DFT results

scandium(III) selenide (space group C2/c), lead at the scandium position (site 1 of 2), substituted fraction x = 1/12 | DFT-HSE06 | theoretical largest gap near EF: 1.468 eV | theoretical ε(lowest unoccupied) − ε(highest occupied): 0.000 eV; vs lab value: undoped Sc2Se3 (Fddd): band gap 2.13 eV
ZrSrP2O8 (space group P-1), selenium at the oxygen position (site 7 of 8), substituted fraction x = 1/32 | LC-ωPBE | theoretical largest gap near EF: 10.08 eV | theoretical ε(lowest unoccupied) − ε(highest occupied): 10.08 eV
In8P5As3 (space group P3m1), neutral indium monovacancy (site 3 of 8), supercell of 48 atoms | MGGAC (remark: doubtful: the moment doesn't fit the electron count, so bands are partly filled on this k-mesh) | theoretical largest gap near EF: 0.577 eV | theoretical ε(lowest unoccupied) − ε(highest occupied): 0.000 eV
Hg3Tl2Se4 (space group C2/c), magnesium at the thallium position, substituted fraction x = 1/8 | DFT-HSE06 | theoretical largest gap near EF: 1.169 eV | theoretical ε(lowest unoccupied) − ε(highest occupied): 0.000 eV; vs lab value: undoped Hg3Tl2Se4 (C2/c): optical gap 1.57 eV (at an unstated temperature)
CdMgO2 (space group I-42d), neutral magnesium monovacancy, supercell of 32 atoms | DFT-r2SCAN (remark: doubtful) | theoretical largest gap near EF: 1.024 eV
CaAgAsO4 (space group I-4), neutral F interstitial, 28-atom cell | HSE12 | theoretical largest gap near EF: 2.202 eV | theoretical ε(lowest unoccupied) − ε(highest occupied): 1.900 eV | net μ_spin per cell: 1 μB | maximum local spin moment: 0.529 μB
Mo2S2SeTe (space group R3m), neutral Te-on-Se antisite, 24-atom cell | r2SCANh | theoretical largest gap near EF: 1.042 eV | theoretical ε(lowest unoccupied) − ε(highest occupied): 1.042 eV
Pt4SrAs6 (space group C2/c), sulfur at the arsenic position (site 1 of 3), substituted fraction x = 1/24 | DFT-HSE06 | theoretical largest gap near EF: 0.369 eV | theoretical ε(lowest unoccupied) − ε(highest occupied): 0.000 eV
layered hexagonal MoMgN2, gallium at the magnesium position, substituted fraction x = 1/8 | DFT-HSE06 | theoretical largest gap near EF: 0.504 eV | theoretical ε(lowest unoccupied) − ε(highest occupied): 0.000 eV
hafnium trisulfide (space group P21/m), antimony at the sulfur position (site 3 of 3), substituted fraction x = 1/24 | DD-RSH-CAM | theoretical largest gap near EF: 0.853 eV | theoretical ε(lowest unoccupied) − ε(highest occupied): 0.853 eV | net μ_spin per cell: 1 μB | maximum local spin moment: 0.324 μB; vs lab value: undoped HfS3 (monoclinic P2_1/m, P21/m): band gap 2.45 eV (single crystal, UV-VIS absorption)
ZrMo2O8 (space group C2/m) | DFT-r2SCAN | theoretical largest gap near EF: 3.318 eV | theoretical ε(lowest unoccupied) − ε(highest occupied): 3.318 eV
NaGaTe2 (space group I-42d), Ge substituting for Ga, 1 in 8 | DFT-HSE06 | theoretical largest gap near EF: 0.886 eV | theoretical ε(lowest unoccupied) − ε(highest occupied): 0.508 eV | net μ_spin per cell: 1 μB | maximum local spin moment: 0.121 μB